## trigonal Zn$_{2}$SeTe (P3m1, #156), (11$\bar{2}$0)-oriented surface, 6.3 Å film
HSE06@PBE results
electron affinity: 3.35 eV

## CdS, (11-20) film, about 8 Å thick, with Te for the outermost S
DFT-LDA results
electron affinity: 4.20 eV

## rhombohedral InSbTe$_{3}$ (R3m, #160), sheet, 1 layer
PBE+D3 results
remark: doubtful
electron affinity: 4.52 eV

## orthorhombic BaI2 (Pnma), (001) surface, 5.4 Å film
GGA-PBE results
electron affinity: 2.54 eV

## MoS2, sheet
GGA-PBE results
electron affinity: 4.11 eV

## 2H delafossite copper aluminum dioxide, (11$\bar{2}$0)-oriented surface, 7.1 Å film
DFT-LDA results
electron affinity: 3.50 eV

## Ca4PAsI2 (C2/m), (010) surface, 8.7 Å film
DFT-LDA results
electron affinity: 2.23 eV

## monoclinic AlInGaN$_{3}$ (C2/m, #12), (1 0 0)-oriented surface, 22.5 Å film
GGA-PBEsol results
electron affinity: 6.41 eV

## zinc-blende aluminum monophosphide, (1 1 0)-oriented surface, 15.5 Å film
r2SCAN+D3(BJ) results
electron affinity: 4.48 eV

## rhombohedral ordered In0.6Ga0.2Al0.2As(11-20) surface (R3m, No. 160), 6.3 Å film
GGA-PBE results
electron affinity: 4.50 eV

## As2Te3 (C2/m), sheet, 1 layer
r2SCAN+D3(BJ)-ATM results
electron affinity: 4.03 eV

## hexagonal gallium monosulfide (GaS) (P$\bar{6}$m2, #187), sheet, 2 layers
DFT-LDA results
electron affinity: 3.97 eV

## trigonal WSSe (P$\bar{3}$m1, #164), sheet, 1 layer
DFT-LDA results
remark: doubtful
electron affinity: 4.25 eV

## cubic rubidium auride (RbAu) (Pm$\bar{3}$m, #221), (1 1 0)-oriented surface, 11.9 Å film
vdW-DF-C09 results
electron affinity: 1.92 eV

## Na2CdSnSe4 (C2/m), (010) surface, 4.0 Å film
GGA-PBEsol results
electron affinity: 3.55 eV

## w-BN (P63mc), (11-20) surface, 12.8 Å film
r²SCAN results
electron affinity: 2.35 eV
measured: BN (cubic, F-43m): electron affinity -0.3 eV

## monoclinic BiSbTe$_{3}$ (P2$_{1}$/m, #11), sheet, 2 layers
HSE06@PBE results
electron affinity: 4.16 eV

## hexagonal trisodium phosphide, (0001)-oriented surface, 4.4 Å film
PBE+D3(BJ) results
electron affinity: 2.15 eV

## α-hafnium chloronitride, sheet, 2 layers
optB88-vdW results
electron affinity: 4.34 eV

## orthorhombic copper silver sulfide (AgCuS) (Pnma, #62), (0 1 0)-oriented surface, 7.9 Å film
r²SCAN results
electron affinity: 3.77 eV

## SrBiO2I (Cmcm), (100) surface, 8.8 Å film
GGA-PBEsol results
electron affinity: 4.52 eV

## rhombohedral Zn$_{3}$CdMgS$_{5}$ (R3m, #160), (11$\bar{2}$0)-oriented surface, 7.7 Å film
DFT-LDA results
electron affinity: 3.93 eV

## trigonal AgKBr$_{2}$ (P$\bar{3}$m1, #164), (10$\bar{1}$0)-oriented surface, 7.3 Å film
HSE06@PBE results
electron affinity: 2.84 eV

## orthorhombic indium monobromide (InBr) (Cmcm, #63), sheet, 2 layers
vdW-DF2 results
electron affinity: 3.06 eV

## rhombohedral ZnMgO$_{2}$ (R3m, #160), (11$\bar{2}$0)-oriented surface, 4.9 Å film
HSE06@PBE results
electron affinity: 3.16 eV

## trigonal AlIn$_{2}$As$_{3}$ (P3m1, #156), (11$\bar{2}$0)-oriented surface, 4.2 Å film
HSE06@PBE results
electron affinity: 3.35 eV

## orthorhombic HInO$_{2}$ (Pmn2$_{1}$, #31), (1 0 0)-oriented surface, 9.9 Å film
GGA-PBEsol results
electron affinity: 4.89 eV

## bulk Janus 3R-MoSSe, sheet, 2 layers
SCAN results
remark: doubtful
electron affinity: 3.67 eV

## laurite (ruthenium(IV) sulfide), (0 0 1)-oriented surface, 8.4 Å film
r²SCAN results
electron affinity: 4.05 eV

## wolframite-type scandium orthotantalate, (0 0 1)-oriented surface, 7.7 Å film
GGA-PBEsol results
electron affinity: 3.53 eV

## wurtzite zinc monoxide (P6$_{3}$mc, #186), (10$\bar{1}$0)-oriented surface, 11.4 Å film
GGA-PBEsol results
electron affinity: 4.96 eV
measured: electron affinity 4.6 eV ((10-10) face)

## In3GaP4 (Cm), (010) surface, 8.2 Å film
GGA-PBEsol results
electron affinity: 4.02 eV